First-principles data

Q: What does TM give for ordered In0.5Al0.5As0.25P0.75 (P-4m2)?
A: The formation energy from the elements is -0.30 eV/atom.

Q: What does PET-OMat-S (machine-learned potential) give for ZrRhAl2 (Cmcm)?
A: The Hill shear modulus is 52.68 GPa, the Hill Young's modulus EH is 139.2 GPa, the νH is 0.321, the longitudinal sound velocity vl (polycrystalline) is 5.754 km s⁻¹, the shear sound speed (polycrystalline) is 2.954 km s⁻¹ and the θD from elastic constants is 382.6 K.

Task: estimate the r2SCAN+rVV10 result for ZrNi5As (P4/mmm) (lattice parameters set to ZrPd5As values).
Answer: mean density of states in a window of roughly ±0.2 eV centred on EF 0.578 states/eV per atom

Q: What does MS-PBEl give for BaZnGe3 (I4mm)?
A: The average volume per atom is 22.6 Å³/atom.

Task: estimate the r2SCAN-L result for AuInPd2 (P4mm).
Answer: calculated Eg 0.00 eV

Q: What does r2SCAN give for Hf6Al3C2N (C2/m)?
A: The calculated Eg is 0.00 eV.

Q: What does SevenNet-0 (machine-learned potential) give for NiZnGa (Pmmm)?
A: The Hill shear modulus is 34.77 GPa, the Hill Young's modulus EH is 94.43 GPa, the νH is 0.358, the longitudinal sound velocity vl (polycrystalline) is 4.715 km s⁻¹, the shear sound speed (polycrystalline) is 2.219 km s⁻¹ and the θD from elastic constants is 300.2 K.

Q: What does HSE06+D3(BJ) give for stibnite-type bismuth sulphide ((100)-plane biaxial strain: +1.5%)?
A: The average volume per atom is 24.0 Å³/atom.
Measurements on unstrained Bi2S3 (Pnma) find a volume of 25.36 Å³/atom (diffraction).

Q: What does r2SCAN give for CaAuAgGe2 (I-4m2)?
A: The D_calc is 8.007 g/cm^3, the average nearest-neighbor distance ⟨dNN⟩ is 2.679 angstrom, the unit cell dimension a is 4.367 angstrom, the c is 10.66 angstrom and the avg. NN distance at the Ag site (4 neighbors) is 2.626 angstrom.

Task: estimate the rev-vdW-DF2 result for Pb3CdSn2Se6 (Amm2) (remark: doubtful: it includes the strain energy of another functional's geometry).
Answer: formation energy from the elements -0.51 eV/atom

Task: estimate the PBEsol result for Sc4P3Se (Pm-3m).
Answer: lowest optical phonon frequency at Γ (imaginary shown as negative) 118.6 cm-1, electron-phonon coupling parameter 0.186 and 300 K electron mean free path 14.97 nm

Task: estimate the HSE12 result for Ag2AuTlTiO4 (P-42m) (remark: without LO-TO splitting).
Answer: highest Γ-point phonon frequency 671 cm-1

Task: estimate the HSE06 result for LaTiNi2Zn (I-4m2).
Answer: lowest optical phonon frequency at Γ (imaginary shown as negative) 78.17 cm-1

Q: What does r2SCAN give for Zr6Cr3Ir2Pt (Cmmm)?
A: The unit cell dimension a is 4.658 angstrom, the cell length b is 13.97 angstrom, the c is 6.532 angstrom, the D_calc is 10.02 g/cm^3 and the average nearest-neighbor distance ⟨dNN⟩ is 2.829 angstrom.

Q: What does r2SCAN give for ordered Si0.5Ge0.125Sn0.375 (P2)?
A: The calculated Eg is 0.00 eV.

Task: estimate the HSE06 result for Cd2SnPbBi4 (I-4).
Answer: formation energy from the elements 0.06 eV/atom

Task: estimate the SevenNet-l3i5 (machine-learned potential) result for VGaF6 (R-3).
Answer: average volume per atom 13.0 Å³/atom

Q: What does optB88-vdW give for diantimony trisulfide (Pmn21)?
A: The calculated Eg is 1.37 eV.
In experiments on Sb2S3 (stibnite, Pnma), the band gap is 1.72 eV.

Q: What does LDA give for CdZn3Se4 (P-4m2) (remark: without LO-TO splitting)?
A: The highest Γ-point phonon frequency is 237 cm-1.

Q: What does r2SCAN-L give for TiAgZn (P-6m2)?
A: The mean density of states in a window of roughly ±0.2 eV centred on EF is 0.712 states/eV per atom and the mean Fermi speed is 3.171 10⁵ m/s.

Task: estimate the DD-RSH-CAM result for alpha-quartz SiO2 (P3221) (at 12 GPa).
Answer: calculated Eg 11.35 eV
In experiments on SiO2 (hexagonal, P3121) at ambient pressure, the band gap is 8.9 eV (direct).

Task: estimate the GFN1-xTB (tight binding) result for Ag2PbCl4 (C2/m).
Answer: lowest optical phonon frequency at Γ (imaginary shown as negative) 32.17 cm-1

Task: estimate the PBEsol result for Ti3RuCN3 (R3m) (remark: without LO-TO splitting).
Answer: highest Γ-point phonon frequency 705 cm-1

Task: estimate the MACE-MPA-0 (machine-learned potential) result for ordered K0.5Na0.5TlBr2 (P2/m).
Answer: formation energy from the elements -1.39 eV/atom